SevenNet-l3i5 (machine-learned potential) gives Ca5Te4Se (space group C2/m) (remark: without LO-TO splitting) a highest zone-center phonon of 190 cm-1.

r2SCAN predicts that TiTaFeCo (space group F-43m) (remark: without LO-TO splitting) has a highest zone-center phonon of 259 cm-1.

EAM (force field) predicts that AgCu3Au3 (space group I4mm) (remark: without LO-TO splitting) has a highest zone-center phonon of 209 cm-1.

r2SCAN gives silicon dioxide (SiO2) (space group I41/amd) (-0.5% uniaxial strain along [100]) (remark: without LO-TO splitting) a highest zone-center phonon of 1260 cm-1. Measurements on unstrained SiO2 (P42/mnm) find a highest zone-centre phonon of 966.2 cm⁻¹ (Raman).

MACE-MPA-0 (machine-learned potential) gives Pd6Au5Cd (space group P2/m) (remark: without LO-TO splitting) a highest zone-center phonon of 169 cm-1.

r2SCAN gives Zr6CuBi2 (space group P-62m) (remark: without LO-TO splitting) a highest zone-center phonon of 213 cm-1.

EAM (force field) predicts that Co3PtNi2 (space group P2/m) (remark: without LO-TO splitting) has a highest zone-center phonon of 297 cm-1.

r2SCAN predicts that Pb5GeSe3S3 (space group P4/mmm) (remark: without LO-TO splitting) has a highest zone-center phonon of 194 cm-1.

PBEsol gives InAl2As3 (space group Imm2) (+2% uniaxial strain along [001], other dimensions held) (remark: without LO-TO splitting) a highest zone-center phonon of 342 cm-1.

SevenNet-l3i5+D3(BJ) (machine-learned potential) predicts that Hf2TeSH2Br2 (space group Pm) (remark: without LO-TO splitting) has a highest zone-center phonon of 1496 cm-1.

PBEsol gives ZrScC4 (space group P6/mmm) (remark: without LO-TO splitting) a highest zone-center phonon of 667 cm-1.

SevenNet-l3i5+D3(BJ) (machine-learned potential) predicts that lithium scandate (LiScO2) (space group R-3m) (remark: without LO-TO splitting) has a highest zone-center phonon of 852 cm-1.

HISS gives CdCrSi4O10 (space group P4/ncc) (remark: without LO-TO splitting) a highest zone-center phonon of 1317 cm-1.

MACE-MPA-0 (machine-learned potential) gives Sc2Rh4ZnAl (space group P4/mmm) (remark: without LO-TO splitting) a highest zone-center phonon of 317 cm-1.

HSE12s predicts that YAg (space group Cmcm) (remark: without LO-TO splitting) has a highest zone-center phonon of 142 cm-1.

MACE-MPA-0+D3(BJ) (machine-learned potential) predicts that CaZnAsI (space group R-3m) (remark: without LO-TO splitting) has a highest zone-center phonon of 240 cm-1.

PET-OMat-S (machine-learned potential) gives Hg2Be2SeTe3 (space group P3m1) (remark: without LO-TO splitting) a highest zone-center phonon of 467 cm-1.

PET-OMat-S (machine-learned potential) gives Cr4AlGa (space group Cmmm) (remark: without LO-TO splitting) a highest zone-center phonon of 360 cm-1.

rVV10 predicts that C6H16Cu2N2O12 (space group P-1) (at 1 GPa) (remark: without LO-TO splitting) has a highest zone-center phonon of 3390 cm-1.

r2SCAN predicts that Ta4Hf5 (space group P-3m1) (remark: without LO-TO splitting) has a highest zone-center phonon of 168 cm-1.

SevenNet-0 (machine-learned potential) gives Ag7Tl (space group Fm-3m) (remark: without LO-TO splitting) a highest zone-center phonon of 135 cm-1.

GAM gives rock-salt TlCl (space group Fm-3m) (-2% biaxial strain in the (110) plane) (remark: without LO-TO splitting) a highest zone-center phonon of 79 cm-1. In the lab, unstrained TlCl (Pm-3m) shows a zone-centre TO phonon of 63.71 cm⁻¹.

HISS gives BaPbO2 (space group P4/mmm) (remark: without LO-TO splitting) a highest zone-center phonon of 285 cm-1.

PET-MAD-S 1.6+D3(BJ) (machine-learned potential) predicts that HfTiS4 (space group I-4) (remark: without LO-TO splitting) has a highest zone-center phonon of 406 cm-1.

PET-MAD-S 1.6 (machine-learned potential) predicts that LiCdAlTe3 (space group Cm) (remark: without LO-TO splitting) has a highest zone-center phonon of 349 cm-1.

SevenNet-l3i5 (machine-learned potential) gives LiBSe2 (space group I-42d) (remark: without LO-TO splitting) a highest zone-center phonon of 616 cm-1.

PBEsol predicts that Au2CuAs (space group P4/mmm) (remark: without LO-TO splitting) has a highest zone-center phonon of 195 cm-1.

r2SCAN+D3(BJ) predicts that SnZnTe2 (space group P3m1) (remark: without LO-TO splitting) has a highest zone-center phonon of 214 cm-1.

PET-OMat-S (machine-learned potential) predicts that PbCd2SSe2 (space group P3m1) (remark: without LO-TO splitting) has a highest zone-center phonon of 226 cm-1.

PET-OMat-S (machine-learned potential) gives LaCu2Ga2 (space group P4/nmm) (remark: without LO-TO splitting) a highest zone-center phonon of 208 cm-1.

PET-MAD-S 1.6 (machine-learned potential) gives LiGeP (space group P63mc) (remark: without LO-TO splitting) a highest zone-center phonon of 369 cm-1.

PET-OMat-S (machine-learned potential) gives Sc5Ta4S (space group I4/mmm) (remark: without LO-TO splitting) a highest zone-center phonon of 400 cm-1.